GeSi₇C₈ (space group R3m) by PBE -> average electron effective mass 0.47 m_0
HfZr₃O₈ (space group P2) by r²SCAN -> average electron effective mass 1.46 m_0
Be2C (space group Fm-3m) by PBEsol -> average electron effective mass 0.30 m_0
Sn₂BiTaO₆ (space group Pmm2) by PBE (remark: doubtful) -> average electron effective mass 0.66 m_0
WMoO₆ (space group Pm), -3% equibiaxial strain in (001) by rVV10 (remark: doubtful) -> average electron effective mass 0.57 m_0
KScAg₄O₄ (space group I4̄m2), under 20 GPa by PBEsol -> average electron effective mass 0.23 m_0
In₂AlGaO₆ (space group Imm2) by PBEsol -> average electron effective mass 0.31 m_0
GeSi₄C₅ (space group I4̄) by LDA (remark: doubtful) -> average electron effective mass 0.28 m_0
GeBi₃SbTe₇ (space group P3m1) by vdW-DF2 -> average electron effective mass 0.12 m_0
ScCu2InO4 (space group P-3m1) by r²SCAN -> average electron effective mass 0.52 m_0
HfSn3S8, sheet by PBEsol -> average electron effective mass 0.33 m_0
Y₄N₃F₃ (space group C2) by r²SCAN -> average electron effective mass 0.60 m_0
Y₂Ni₂BiSb (space group R3m) by PBEsol (remark: doubtful: the gap is so narrow that the bands may be inverted) -> average electron effective mass 0.73 m_0
InGaP₂ (space group Cm), +1.5% [100] uniaxial strain by PBE -> average electron effective mass 0.07 m_0; vs measured: InGaP2 (alloy, F-43m): electron mass 0.092 m_e (film, optically detected cyclotron resonance)
GaAlAs2 (space group Cm), +2% biaxial strain in the (001) plane by LDA -> average electron effective mass 0.05 m_0
La2ScAl3O9 (space group Cmmm) by PBE -> average electron effective mass 0.94 m_0
SnSi₅Ge₆ (space group Cm) by r²SCAN -> average electron effective mass 0.28 m_0
Y₂SiGeO₇ (space group Cm), -1% [010] uniaxial strain by GLLB-SC -> average electron effective mass 0.54 m_0
molybdenum(IV) selenide (MoSe₂), 2D form by PBEsol (remark: doubtful) -> average electron effective mass 0.54 m_0
Sr₃PCl₃ (space group Pm3̄m) by PBE -> average electron effective mass 0.43 m_0
gallium monosulfide (GaS) (space group P6₃mc), strained +3.38% in shear between [11̄00] and [112̄0] by LDA -> average electron effective mass 0.42 m_0
ZnS (space group P63mc), +4.5% biaxial strain in the (0001) plane by PBEsol -> average electron effective mass 0.15 m_0; vs measured: unstrained ZnS (phase not stated): electron mass 0.28 m_e (300 K)
NbVO₅ (space group Cm) by r²SCAN -> average electron effective mass 1.56 m_0
InAl₄GaN₆ (space group P3m1) by PBE -> average electron effective mass 0.37 m_0
BaSrZr₂O₆ (space group Amm2) by LDA -> average electron effective mass 0.54 m_0
PbHg₂SeTe₂ (space group Imm2) by GLLB-SC -> average electron effective mass 0.23 m_0
orthorhombic tridymite (silicon(IV) oxide) (space group C222₁) by LDA -> average electron effective mass 0.66 m_0; vs measured: SiO2 (amorphous): electron mass 0.5 m_e (film, tunnelling effective mass, thermally grown thin oxide, Fowler-Nordheim tunnelling)
titanium orthosilicate (TiSiO₄) (space group C2), +0.5% equibiaxial strain in (100) by PBE -> average electron effective mass 2.90 m_0
SiGe₅N₈ (space group Pm), -0.5% [010] uniaxial strain by PBEsol -> average electron effective mass 0.29 m_0
caesium lead iodide (CsPbI₃) (space group P4/mbm), +2% equibiaxial strain in (001) by PBE -> average electron effective mass 0.20 m_0
GeSi9 (space group Cm), +2% uniaxial strain along [010], other dimensions held by PBEsol -> average electron effective mass 0.29 m_0
Mg₅S₃Te₂ (space group I4̄m2) by PBE -> average electron effective mass 0.23 m_0